Calculated properties

[HSE] Li (space group I4/mmm): cell volume per atom = 20.7 Å³/atom [experimental value: Li (Im-3m): volume 21.61 Å³/atom (293 K, diffraction)]
[r²SCAN] Ba2IrPtS6 (space group Fm-3m): cell volume per atom = 22.2 Å³/atom
[GGA-PBEsol] C2ZnZr3 (space group P6_3/mmc): cell volume per atom = 15.3 Å³/atom
[r²SCAN] Cd2Hg2S7SeZn4 (space group Pm): cell volume per atom = 22.9 Å³/atom
[r²SCAN] NNbO2Sr (space group P4/mmm): cell volume per atom = 13.2 Å³/atom
[PET-OMAD-S (machine-learned potential)] orthoenstatite-type GeMgO3, under biaxial strain of -1.5% in the (001) plane: cell volume per atom = 11.1 Å³/atom [experimental value: unstrained GeMgO3 (C2/c): volume 10.88 Å³/atom (293 K, diffraction)]
[HISS] HfZr2Ni4Ge4 (space group Immm): cell volume per atom = 14.7 Å³/atom
[r²SCAN] Au4Ba3In2 (space group C2/m), ε_[010] = -1.6%, uniaxial: cell volume per atom = 29.5 Å³/atom